Calculated properties

rock-salt ScN (space group Fm-3m) (-2.25% biaxial strain in the (001) plane) was studied in PBE, where its strain energy Es equals 18.15 meV per atom and its average in-plane stress (σxx + σyy)/2 (tensile > 0) equals -11.54 GPa.
Within r2SCAN, trigonal Re2Cr (space group P-3m1) ((10-10)-plane biaxial strain: +1.2%) is found to have a calculated electronic band gap of 0.00 eV.
Within HSE06@PBE, CsH2AsO4 (space group P21/m) is found to have a calculated electronic band gap of 5.69 eV.
rhombohedral RuFe3Si4 (space group R3) ((0001)-plane biaxial strain: -0.5%) was studied in PET-OMat-S (machine-learned potential), where its strain energy Es equals 0.771 meV per atom and its average in-plane stress (σxx + σyy)/2 (tensile > 0) equals -2.143 GPa.
trigonal Rb2Li2TeSe3 (space group P3m1) (0.5 GPa) was studied in GW (G₀W₀@PBEsol), where its calculated electronic band gap equals 1.68 eV.
Within GW (G₀W₀@PBE), β-carborundum (+3% biaxial (111) strain at constant perpendicular cell length) is found to have a calculated electronic band gap of 2.05 eV. Experiment gives unstrained SiC (cubic, F-43m) a band gap of 2.42 eV.
Within PBEsol, tetragonal Ti2HfCN2 (space group I4mm) ((001)-plane biaxial strain: -2.4%) is found to have a length of lattice vector a of 2.995 Å, a cell parameter along the c axis of 13.29 Å, a ρ of 8.755 g/cc, an average distance from each atom to its closest neighbor of 2.100 Å, a shortest Hf nearest-neighbour distance of 2.119 Å and a longest Hf bond length in the first coordination shell of 2.260 Å.
tetragonal MgZnTe2 (space group P-4m2) ((110)-plane biaxial strain: +0.8%) was studied in PBE+D3(BJ), where its effective mass of electrons equals 0.12 m_e.
hexagonal TiCo6Ge6 (space group P6/mmm) ((0001)-plane biaxial strain: -1.5%) was studied in PBEsol, where its length of lattice vector a equals 4.887 Å, its cell parameter along the c axis equals 7.708 Å, its ρ equals 8.722 g/cc, its average distance from each atom to its closest neighbor equals 2.420 Å, its shortest Co nearest-neighbour distance equals 2.380 Å and its longest Co bond length in the first coordination shell equals 2.530 Å.
Within LDA, GeSi5 (space group P3m1) is found to have a V/N of 20.1 A^3/atom.
Within PBEsol, RuNiCu (space group P3m1) is found to have a V/N of 11.9 A^3/atom.
Within PBEsol, tetragonal PbCaTi2O6 (space group I-42m) is found to have a ρ of 6.302 g/cc, an average distance from each atom to its closest neighbor of 2.067 Å, a length of lattice vector a of 5.429 Å, a cell parameter along the c axis of 7.850 Å and an average of the 12 shortest interatomic distances from the Pb site of 2.747 Å.
Within LDA, trigonal GaY2N3 (space group P3m1) (remark: doubtful: it includes the strain energy of another functional's geometry) is found to have an E_f of -1.55 eV per atom.
Within PBE, trigonal Ru4Ir (space group P-3m1) (-1.5% axial strain in the [0001] direction) is found to have a N(E) within ~0.2 eV of EF of 0.821 states/eV per atom, a strain energy Es of 5.948 meV per atom and an applied uniaxial stress (σ > 0 for tension) of -9.012 GPa.
hexagonal YCo4B (space group P6/mmm) was studied in PBEsol, where its net spin moment equals 0.58 μ_B/atom. Experimentally, it has a saturation moment per atom of 0.442 μB (CeCo4B type, 4.2 K).
trigonal GeSi3C4 (space group P3m1) ((0001)-plane biaxial strain: +0.75%) was studied in PBEsol, where its calculated direct band gap equals 3.165 eV.
Within PBE, BiInGa2O6 (space group R-3) (R-3 order with 0% unlike pairs) is found to have an energy difference ΔE with respect to the R3 ordered configuration of -27.48 meV per atom.
Within PBEsol, monoclinic HfTi3O8 (space group C2/m) (+1.5% axial strain in the [010] direction) is found to have a longest Hf bond length in the first coordination shell of 2.065 Å and a mean transverse strain ε_trans of -0.508 %.
Within PET-OMAD-S (machine-learned potential), tetragonal TiCo2Al2 (space group I4mm) is found to have a V/N of 12.4 A^3/atom.
orthorhombic TaMo5 (space group Cmmm) ((001)-plane biaxial strain: +1%) was studied in PBE (remark: doubtful: the average over energy may be far from the value at the Fermi level itself, and can even change the other way), where its N(E) within ~0.2 eV of EF equals 0.541 states/eV per atom.
Within PBEsol, orthorhombic Cs2Pb2Cl5Br (space group Cmmm) is found to have a hole eff. mass (directional harmonic avg.) of 0.197 m_e.
Within r2SCAN, cubic nickel(II) selenide (space group Fm-3m) (3 GPa) is found to have a V/N of 14.9 A^3/atom. In experiments on NiSe (P63/mmc) at ambient pressure, the volume is 15.55 Å³/atom (diffraction).
SnGeSi2O8 (space group Immm) (+2% uniaxial strain along [100], other dimensions held) was studied in r2SCAN, where its hole eff. mass (directional harmonic avg.) equals 1.347 m_e, its strain energy Es equals 6.090 meV per atom and its applied uniaxial stress (σ > 0 for tension) equals 10.99 GPa.
Within LDA, orthorhombic SbNbSe4 (space group Cmmm) is found to have a V/N of 25.6 A^3/atom.